Calculated properties

## scandium gallium aluminum nitride (ScGaAl2N4) (Pm), O_N defect (next to 3 Al and 1 Sc), 1-in-16 substitution, +3% biaxial epitaxial strain on (010), i.e. {11-20} referred to the hexagonal parent cell
PBEsol results
unit-cell parameter a: 5.293 Å
lattice parameter b: 3.164 Å
unit-cell edge length c: 5.767 Å
doped-site bond distance d_avg, averaged over the 4 nearest neighbours: 2.079 Å
lattice volume change on a per-atom basis: 0.181 %

## manganese aluminum oxide (MnAlO3) (P-1), F_O defect (site 2 of 3), 1/18 substitution
r2SCAN results
unit-cell parameter a: 4.799 Å
lattice parameter b: 4.934 Å
unit-cell edge length c: 5.182 Å
doped-site bond distance d_avg, averaged over the 3 nearest neighbours: 1.988 Å
lattice volume change on a per-atom basis: 1.569 %

## BiSbS3 (Cm), Cd substituting for Bi (3-fold site), 1 in 6
PBE+D3(BJ) results
unit-cell parameter a: 14.38 Å
lattice parameter b: 3.838 Å
unit-cell edge length c: 8.578 Å
doped-site bond distance d_avg, averaged over the 3 nearest neighbours: 2.554 Å
lattice volume change on a per-atom basis: -2.467 %

## ordered Cd0.5Zn0.5O (P3m1), N_O defect (next to 1 Cd and 3 Zn), x_N = 5.56%
PBE results
unit-cell parameter a: 3.446 Å
unit-cell edge length c: 5.661 Å
doped-site bond distance d_avg, averaged over the 4 nearest neighbours: 2.071 Å
lattice volume change on a per-atom basis: -0.061 %

## Cd4Se3Te (P4/mmm), Bi substituting for Te, 1 in 4
r2SCAN results
unit-cell parameter a: 4.106 Å
unit-cell edge length c: 11.62 Å
doped-site bond distance d_avg, averaged over the 6 nearest neighbours: 2.966 Å
lattice volume change on a per-atom basis: 0.403 %

## spinel zinc gallate, Al_Ga defect, 1/8 substitution
PBE results
unit-cell parameter a: 8.417 Å
doped-site bond distance d_avg, averaged over the 6 nearest neighbours: 1.949 Å
lattice volume change on a per-atom basis: -1.166 %

## Hf3Zr2S5Te5 (P3m1), I_Te defect (site 3 of 5), x_I = 6.67%
PBE+D3(BJ) results
unit-cell parameter a: 3.737 Å
unit-cell edge length c: 31.20 Å
doped-site bond distance d_avg, averaged over the 3 nearest neighbours: 2.956 Å
lattice volume change on a per-atom basis: 0.192 %

## Pt3S2Se4 (P-3m1), Bi substituting for Pt (next to 6 Se), 1 in 12
PBE+D3(BJ) results
unit-cell parameter a: 3.717 Å
unit-cell edge length c: 14.74 Å
doped-site bond distance d_avg, averaged over the 6 nearest neighbours: 2.784 Å
lattice volume change on a per-atom basis: 3.418 %

## Zr2Pt3S3Se7 (P3m1)
r2SCAN+D3(BJ) results
unit-cell parameter a: 3.697 Å
unit-cell edge length c: 27.73 Å

## yttrium scandium aluminum nitride (YScAlN3) (P3m1), Ge_Al defect, 1/4 substitution
PBEsol results
unit-cell parameter a: 3.168 Å
unit-cell edge length c: 7.758 Å
doped-site bond distance d_avg, averaged over the 6 nearest neighbours: 2.131 Å
lattice volume change on a per-atom basis: -0.090 %

## InAs (Cmc21), Te substituting for As, under +1.2% of biaxial strain in the (11-20) plane, 25% Te
LDA results
unit-cell parameter a: 4.413 Å
lattice parameter b: 7.464 Å
unit-cell edge length c: 7.085 Å
doped-site bond distance d_avg, averaged over the 4 nearest neighbours: 2.844 Å
lattice volume change on a per-atom basis: 5.250 %

## hafnium niobium oxide (HfNbO4) (Pmmn)
PBE results
unit-cell parameter a: 3.575 Å
lattice parameter b: 3.592 Å
unit-cell edge length c: 10.38 Å
mass per unit volume: 8.352 g/cm³
mean nearest-neighbour (NN) spacing: 2.050 Å
shortest interatomic distance d_min: 2.038 Å

## InGaAl4N6 (P3m1), Ti substituting for Al (site 3 of 4), 1 in 16
PBE results
unit-cell parameter a: 3.222 Å
unit-cell edge length c: 15.76 Å
doped-site bond distance d_avg, averaged over the 4 nearest neighbours: 1.989 Å
lattice volume change on a per-atom basis: 1.044 %

## YZnSiN3 (Cc)
r2SCAN results
unit-cell parameter a: 10.10 Å
lattice parameter b: 5.771 Å
unit-cell edge length c: 5.086 Å
mass per unit volume: 5.026 g/cm³
mean nearest-neighbour (NN) spacing: 1.861 Å
interaxial angle β in the conventional cell: 90.63 degrees

## cadmium iodide, two-dimensional structure
PBE results
unit-cell parameter a: 4.327 Å
separation of the outermost nuclei along the surface normal: 3.447 Å

## hcp magnesium (P63/mmc)
PBE results
unit-cell parameter a: 3.201 Å
unit-cell edge length c: 5.158 Å
mass per unit volume: 1.764 g/cm³
mean nearest-neighbour (NN) spacing: 3.173 Å
average distance between Mg and its 12 nearest neighbours: 3.187 Å
measured: a = 3.21, c = 5.21 Å (cph), density 1.738 g/cm³ (near STP)

## MgSnSb2 (R3m)
r2SCAN results
unit-cell parameter a: 4.638 Å
unit-cell edge length c: 22.42 Å

## GeCrTe3, two-dimensional structure
r2SCAN results
unit-cell parameter a: 6.890 Å
separation of the outermost nuclei along the surface normal: 3.463 Å

## tin copper oxide (SnCuO2) (P4mm)
PBE+D3(BJ) results
unit-cell parameter a: 3.864 Å
mass per unit volume: 5.935 g/cm³
mean nearest-neighbour (NN) spacing: 2.037 Å
average interlayer spacing: 4.014 Å

## LiC (Immm)
PBEsol results
unit-cell parameter a: 3.573 Å
lattice parameter b: 4.808 Å
unit-cell edge length c: 5.307 Å
measured: a = 3.652, b = 4.831, c = 5.434 Å (diffraction, on the paper's own axes)

## ordered Ge0.5Si0.5O2 (Cmmm), Ga_Ge defect, 1/4 substitution
r2SCAN results
unit-cell parameter a: 6.055 Å
lattice parameter b: 6.164 Å
unit-cell edge length c: 2.783 Å
doped-site bond distance d_avg, averaged over the 6 nearest neighbours: 1.932 Å
lattice volume change on a per-atom basis: 1.247 %

## ordered Sn0.5Ge0.5N (Ima2)
r2SCAN results
unit-cell parameter a: 5.663 Å
lattice parameter b: 7.734 Å
unit-cell edge length c: 5.093 Å
mass per unit volume: 6.532 g/cm³
mean nearest-neighbour (NN) spacing: 1.954 Å
shortest interatomic distance d_min: 1.828 Å

## SnGe2Si3N8 (Pm), Bi_Ge defect (site 1 of 2), 1/4 substitution
PBEsol results
unit-cell parameter a: 7.925 Å
lattice parameter b: 3.091 Å
unit-cell edge length c: 7.925 Å
doped-site bond distance d_avg, averaged over the 4 nearest neighbours: 2.152 Å
lattice volume change on a per-atom basis: 3.196 %

## permingeatite (Cu3SbSe4), Si_Sb defect, 1/4 substitution
r2SCAN results
unit-cell parameter a: 5.611 Å
unit-cell edge length c: 11.21 Å
doped-site bond distance d_avg, averaged over the 4 nearest neighbours: 2.330 Å
lattice volume change on a per-atom basis: -2.564 %